We ran DFT-r2SCAN on monoclinic ordered In0.25Ga2.75BO6 [Pm, monoclinic] and found that its crystallographic density Dx is 5.79 g/cm^3, its E_compound − E_competing phases is 36 meV atom⁻¹ and its cohesive energy (E_coh) is 5.34 eV atom⁻¹.
When monoclinic ZnMoO2Br4 [C2, monoclinic] is calculated with DFT-HSE06, the theoretical smallest direct gap is 2.49 eV.
We ran r2SCAN+D4 on trigonal CuScS2 [P3m1, trigonal] and found that its smallest energy separation to the next band among states near the valence band maximum is 0.00 eV, its minimum eigenvalue of the hole effective-mass tensor is 0.73 m_0, its mh* along the heaviest direction is 0.88 m_0, its energy separation to the next band at the valence band maximum is 0.00 eV and its limited DOS effective mass of electrons is 2.17 m_0.
We ran DFT-r2SCAN on orthorhombic molybdenum(VI) oxide [Pmc2_1, orthorhombic] and found that its net spin moment is 0.00 μB per atom.
Measurements on AuI (P42/ncm) find a formation enthalpy of 0 eV/atom (powder, 298.15 K, evaluated thermochemical table). We ran r2SCAN+D4 on tetragonal gold monoiodide [P4_2/ncm, tetragonal] and found that its ΔHf is -0.05 eV atom⁻¹.
Experiment gives LaN (Fm-3m) a density of 6.73 g/cm³ (cubic, 298 K) and a cohesive energy of 289 kcal/mol, or 6.27 eV per atom (six-coordinate structure). We ran DFT-r2SCAN on rock-salt lanthanum nitride [Fm-3m, cubic] and found that its crystallographic density Dx is 6.80 g/cm^3 and its cohesive energy (E_coh) is 5.88 eV atom⁻¹.
We ran DFT-r2SCAN on monoclinic YBi2Se4Cl [C2/m, monoclinic] and found that its high-frequency dielectric constant is 9.08.
In experiments on RbGeCl3 (P21/m), the volume is 30.86 Å³/atom (diffraction). We ran r2SCAN+rVV10 on trigonal rubidium germanium chloride [P-3m1, trigonal] and found that its atomic volume is 31.4 Å³ per atom.
When dolomite-type barium titanium borate is calculated with DFT-r2SCAN, the ⟨m*⟩(heavier carrier)/⟨m*⟩(lighter carrier) is 1.09.
When tetragonal NaSn2F5 [I4/mmm, tetragonal] is calculated with r2SCAN+rVV10, the ΔHf is -2.58 eV atom⁻¹.
We ran r2SCAN, of the electrons alone, at long wavelengths on orthorhombic Cs2PbO3 [Cmcm, orthorhombic] and found that its real part of the refractive index is 1.922 and its birefringence Δn is 0.162.
We ran r2SCAN+rVV10, under hydrostatic pressure on trigonal TlScSe2 [P-3m1, trigonal] and found that its hydrostatic bulk modulus is 50 GPa.
We ran r2SCAN+rVV10 on tetragonal RbSn2IBr4 [I4/mcm, tetragonal] and found that its ΔHf is -1.07 eV atom⁻¹.
When orthorhombic CaMg2Pt [Pnma, orthorhombic] is calculated with DFT-PBEsol, the crystallographic density Dx is 5.38 g/cm^3 and the density of states at the Fermi level is 0.54 per eV per atom.
When monoclinic Li3Bi3Se2S4 [C2/m, monoclinic] is calculated with r2SCAN+rVV10, the atomic volume is 22.2 Å³ per atom.
We ran DFT-PBEsol on tetragonal LuIr2BeB [I4mm, tetragonal] and found that its mean linear thermal expansion coefficient at 300 K (full QHA, PBEsol) is 8.1 ppm/K and its fraction of the positive contribution to thermal expansion canceled by modes with negative Grüneisen parameters at 300 K (PBEsol) is 1 %.
Measurements on V2O5 (Pmmn) find a band gap of 2.1 eV. When β-vanadium(V) oxide is calculated with DFT-r2SCAN, the theoretical E_gap is 1.83 eV.
We ran DFT-HSE06 on orthorhombic RbAgCl2 [Cmcm, orthorhombic] and found that its ΔHf is -1.36 eV atom⁻¹.
We ran optB86b-vdW on hexagonal SrPtP [P-6m2, hexagonal] and found that its ΔHf is -1.14 eV atom⁻¹.
Measurements on Ag2HgI4 (tetragonal, I-4) find a density of 6.1 g/cm³. When Ag2HgI4 [P21] is calculated with DFT-r2SCAN, the crystallographic density Dx is 5.72 g/cm^3, the E_compound − E_competing phases is 15 meV atom⁻¹ and the cohesive energy (E_coh) is 1.93 eV atom⁻¹.
We ran r2SCAN+rVV10 on Si2(CN2)N2 [Aea2] and found that its net spin moment is 0.00 μB per atom.
When trigonal potassium yttrium carbonate [P312, trigonal] is calculated with DFT-r2SCAN, the atomic volume is 14.1 Å³ per atom.
We ran DFT-r2SCAN on hexagonal WAl3B8 [P6/mmm, hexagonal] and found that its atomic volume is 8.5 Å³ per atom.
We ran r2SCAN+D4 on trigonal Li5CuI6 [P31m, trigonal] and found that its theoretical E_gap is 3.70 eV.
When tetragonal BaY2S2F4 [I4mm, tetragonal] is calculated with optB86b-vdW, the ΔHf is -3.39 eV atom⁻¹.
Experimentally, Ga1.5Al0.5O3 (alloy, monoclinic beta, C2/m) has a band gap of 5.15 eV (film, XPS energy loss onset). When rhombohedral ordered Ga1.5Al0.5O3 [R3, rhombohedral] (start: r²SCAN) is calculated with G0W0@r2SCAN, the minimum direct G0W0 band gap (r2SCAN starting point) is 6.27 eV and the offset of the smallest direct gap above the band gap in G0W0 starting from r2SCAN is 0.20 eV.
When monoclinic potassium fluoroselenite [P2_1/m, monoclinic] is calculated with r2SCAN+rVV10, the highest zone-centre vibrational wavenumber excluding the longitudinal-optical (LO) shift is 908 cm⁻¹, the frequency of the most intense Raman mode in the 120–400 cm⁻¹ range is 374 cm⁻¹, the scattering efficiency S of the strongest band at Raman shifts from 120 to 400 cm⁻¹ is 430.6 10⁻⁹ per cm and steradian, the differential Raman cross-section per unit volume summed over all non-LO lines between 120 and 400 cm⁻¹ is 547.5 10⁻⁹ per cm and steradian and the area of the most intense Raman band in the 120–400 cm⁻¹ range as a percentage of the full-spectrum area is 53 %.
In experiments on SbSeI (Pnma), the formation enthalpy is -22.3 kcal/mol (vapour pressure measurement). When trigonal antimony selenoiodide [P3m1, trigonal] is calculated with r2SCAN+D4, the ΔHf is -0.32 eV atom⁻¹.
We ran r2SCAN+rVV10 on TlSbAs4S2 [Pc] and found that its net spin moment is 0.00 μB per atom.
We ran DFT-r2SCAN on YAgZnAsP [P3m1] and found that its ΔHf is -0.79 eV atom⁻¹.
When tetragonal Co3Cu2Be3Si [I4mm, tetragonal] is calculated with DFT-r2SCAN (remark: the magnetic order is undecided), the maximum on-site magnetic moment is 0.08 μB, the magnetization is 0.00 T, the absolute DOS spin polarization at EF is 13 % and the energy advantage of parallel spin alignment over the best alternative arrangement is 0.0 meV per magnetic atom.
We ran rev-vdW-DF2 on tetragonal K4Na2O [I4/mmm, tetragonal] and found that its ΔHf is -0.47 eV atom⁻¹.